Calculated properties

Pb4CrBi3O13 in R3m was studied in PBE+U, where its maximum local spin moment equals 2.900 μ_B.
Within PBE+U, CsKMn2F8 in P4/n is found to have a maximum local spin moment of 3.860 μ_B.
α-FePO4 in P3121 was studied in HSE03 (remark: not the ground state), where its maximum local spin moment equals 3.905 μ_B. Experiment gives FePO4 (Pnma) an ordered moment of 4.15 μB (for Fe, at 2 K, by neutron diffraction, on a powder).
Cs2TlFeF6 in Fm-3m was studied in r²SCAN, where its maximum local spin moment equals 4.254 μ_B.